Computed values

Calculations on La4O5S (space group P-3m1) with r2SCAN yield a calculated band gap of 3.53 eV.
With HSE06, we obtain for ZrPdRa2O6 (space group R-3m) a calculated band gap of 3.05 eV.
Calculations on CrNiI5 (space group Cm) with r2SCAN+rVV10 yield a calculated band gap of 0.42 eV.
With HSE06, we obtain for GaCs7P8O24 (space group P1) a calculated band gap of 5.56 eV.
With HSE06, we obtain for KLiF2 (space group I-42d) a calculated band gap of 8.74 eV.
Calculations on KGeSiH (space group P3m1) with r2SCAN yield a calculated band gap of 1.27 eV.
With HSE06, we obtain for InSb2S4Cl (space group P21/m) a calculated band gap of 1.34 eV. Experimentally, InSb2S4Cl (C2/m) has a band gap of 1.8 eV (UV-vis diffuse reflectance).
Calculations on ZrSnB2O6 (space group R-3) with HSE06 yield a calculated band gap of 4.59 eV.